First-principles data

tetragonal NaIn₂ (I4/mmm) by PBE+D3 → formation enthalpy -0.2 eV per atom
rhombohedral In₅PSb₄ (R3m) by DFT (PBE) → formation enthalpy -0.1 eV per atom
trigonal In₃ScAl₂N₆ (P31m) by DFT (PBE) → C13 90.12 GPa, C33 256.4 GPa, C44 58.46 GPa, VRH Poisson's ratio 0.307, aggregate compressional wave velocity V_P 6.627 km/s, transverse wave speed c_T in a polycrystalline solid 3.498 km/s
Fe2OSe (P4/mmm) by hybrid DFT (HSE06) (remark: not the ground state) → computed electronic band gap 0.0 eV
antimony sulfide (Sb₂S₃), isolated sheet, +1% equibiaxial in-plane strain by DFT (PBEsol) → computed lowest direct band-gap energy E_dir 0.929 eV
monoclinic WMoGeSi₃ (Pm), (001) plane strained biaxially by +2% by DFT (PBEsol) → lattice constant a 6.583 Å, b 3.289 Å, lattice constant c 7.855 Å, ρ 8.528 g/cm^3, average distance from each atom to its closest neighbor 2.579 Å, smallest first-neighbour distance of tungsten 2.576 Å
B2 lithium auride by LAK (remark: doubtful; without LO-TO splitting) → highest-frequency Γ mode without LO–TO splitting 257 cm-1
GeSi3O8 (C2), +1% biaxial strain in the (100) plane by DFT (PBEsol) → computed electronic band gap 4.9 eV
tetragonal CsLiZnF₄ (P4/mmm) by DFT (r2SCAN) → hole conductivity effective mass (directional harmonic mean) 1.721 m_e
Hf3Zr4Sn (Pmm2) by r²SCAN+rVV10 (remark: doubtful: it includes the strain energy of another functional's geometry) → formation enthalpy -0.1 eV per atom
lonsdaleite-type tin by DFT (LDA) → V/N 34 Å3/atom [observed: Sn (I41/amd): volume 27.05 Å³/atom (diffraction)]
trigonal Cd₃SeTe₂ (P3m1), ε_[1-100] = +0.5%, uniaxial by DFT (PBE) → energy relative to the unstrained structure 0.070 meV per atom, uniaxial stress (+ tensile, − compressive) 0.191 GPa
rhombohedral In₂Al₂SbAs₃ (R3m) by PET-OMAD-S (machine-learned potential) → isotropic shear modulus μ (Hill approximation) 27.82 GPa, Hill-averaged Young's modulus 71.22 GPa, C11 96.42 GPa, C12 34.48 GPa, C13 29.42 GPa, C33 105.9 GPa
CuAuO2 (R-3m), at 6 GPa by DFT (PBEsol) (remark: doubtful: the run may have ended in a false, metastable or unconverged electronic or spin state) → magnetic moment 0.0 μB per atom
tetragonal Ge₄S₂SeTe (I-4m2) by DFT (r2SCAN) → formation enthalpy -0.1 eV per atom
Ba2ZrTiSe6 (P-3m1), at 1.5 GPa by DFT (PBEsol) → electronic DOS in a window of about ±0.2 eV centered on the Fermi energy 0.318 states/eV per atom
Ga7N2P5 (R3m) by PET-OMat-S (machine-learned potential) → formation enthalpy -0.3 eV per atom
rhombohedral Mg₂CaHgS₄ (R3m) by DFT (PBE) → ρ 4.282 g/cm^3, average distance from each atom to its closest neighbor 2.701 Å, lattice constant a 3.862 Å, lattice constant c 37.60 Å, mean first-shell distance at the S site 2.719 Å
kappa-aluminum oxide, (001) plane strained biaxially by -2% by PET-OMat-S+D3(BJ) (machine-learned potential) → energy relative to the unstrained structure 9.972 meV per atom, average in-plane normal stress (+ tensile, − compressive) -9.028 GPa
SrHgPBr (Pmm2), -1% uniaxial strain along [010] by PBE+D3(BJ) → energy relative to the unstrained structure 0.423 meV per atom, uniaxial stress (+ tensile, − compressive) -0.461 GPa
trigonal Ta₂WMo₂C₅ (P3m1), (0001) plane strained biaxially by +3% by PET-OMAD-S (machine-learned potential) → V/N 11 Å3/atom
rhombohedral Ti₃W₃Ru₇ (R3m), (0001) plane strained biaxially by -1.2% by DFT (PBEsol) → lattice constant a 4.954 Å, lattice constant c 26.75 Å, ρ 12.29 g/cm^3, average distance from each atom to its closest neighbor 2.569 Å, smallest first-neighbour distance of tungsten 2.721 Å, longest W bond length in the first coordination shell 3.135 Å
double perovskite Ba₂ScTaO₆ (Fm-3m), P4/mmm site ordering, fraction of unlike pairs = 100% by DFT (PBEsol) → formation enthalpy -3.3 eV per atom
rhombohedral Ba₂OS (R-3m) by DFT (PBEsol) → electron effective mass 0.46 m_e
alumotantite (aluminum tantalate), under biaxial strain of +1% in the (010) plane, other dimensions fixed by PET-MAD-S 1.6 (machine-learned potential) → energy relative to the unstrained structure 3.573 meV per atom, average in-plane normal stress (+ tensile, − compressive) 5.608 GPa
cubic Si₇Ge (P-43m), (001) plane strained biaxially by +2.4% by HSE06@PBE → computed electronic band gap 0.7 eV
tetragonal GeSi₅N₈ (I-4), (110) plane strained biaxially by +1% by GFN1-xTB (tight binding) (remark: doubtful) → hole conductivity effective mass (directional harmonic mean) 2.195 m_e
monoclinic TaSi₂CGe₂ (Cm) by RPBE (remark: doubtful) → electronic DOS in a window of about ±0.2 eV centered on the Fermi energy 0.436 states/eV per atom
MgZnSSe (R3m), on the lattice of CdZnSSe by DFT (PBE) (remark: doubtful; without LO-TO splitting) → highest-frequency Γ mode without LO–TO splitting 300 cm-1
orthorhombic InAl₂PAs₂ (Imm2) by DFT (LDA) → V/N 23 Å3/atom
AgCo7O8 (R-3m) by DFT (PBE) → magnetic moment 0.0 μB per atom
AgAlTe2 (I-42d), +2.25% biaxial strain in the (001) plane by DFT (PBE) → out-of-plane strain ε_⊥ for the (001) orientation -2.974 %